Cs₃Rb [Fm3̄m, no. 225], +2% biaxial strain parallel to (111), zero out-of-plane strain
functional: PBEsol
nearest-neighbor distance averaged over all atoms: 5.089 Å
shortest bond length from Cs to its first coordination sphere: 5.087 Å
longest Cs–X distance (X = first-shell neighbor): 5.184 Å

marcasite-type OsP₂
functional: GW (G₀W₀@PBE)
computed lowest direct bandgap: 1.027 eV

moissanite-6H (SiC), initial space group P63mc
functional: SevenNet-l3i5+D3(BJ) (machine-learned potential)
compression modulus: 217 GPa
measured: bulk modulus 226 GPa (6H polytype, single crystal, 300 K, single-crystal XRD in diamond anvil cell)

GdGa₃B₃ [R3m, no. 160]
functional: MACE-MPA-0 (machine-learned potential)
lowest ω_opt(Γ) (< 0 if imaginary): 40.06 cm⁻¹

K₂IBr [P4/mmm, no. 123]
functional: RPBE
directional harmonic mean hole mass ⟨1/mh*⟩⁻¹: 1.523 mₑ

BeS₂ [Cccm, no. 66]
functional: PBEsol
atomic volume: 20.6 Å^3/atom

Mo3ReS6Se2 [Cm]
functional: PBE+D3(BJ)
atomic volume: 17.8 Å^3/atom

TiNbAl2 [Cmmm]
functional: MACE-MPA-0 (machine-learned potential)
formation enthalpy: -0.37 eV/atom